How well do first-principles methods describe CaNiGeH (P4/nmm)?

Lattice constant c
- calculated, r2SCAN meta-GGA: 7.804 Å
- calculated, GGA-PBEsol: 7.561 Å
- experiment: 7.765 Å (diffraction)
- experiment: 7.76 Å (powder diffraction)
- experiment: 7.76 Å (diffraction)

Volume
- calculated, PET-OMat-S (machine-learned potential): 15.36 Å³/atom
- calculated, GGA-PBEsol: 14.7 Å³/atom
- calculated, r2SCAN meta-GGA: 15.31 Å³/atom
- calculated, MACE-MPA-0 (machine-learned potential): 15.17 Å³/atom
- calculated, BEEF-vdW: 15.96 Å³/atom
- calculated, GGA-PBE: 15.46 Å³/atom
- experiment: 15.56 Å³/atom (diffraction)
- experiment: 15.52 Å³/atom (diffraction)

Lattice constant a
- calculated, GGA-PBEsol: 3.948 Å
- calculated, r2SCAN meta-GGA: 3.96 Å
- experiment: 4.004 Å (diffraction)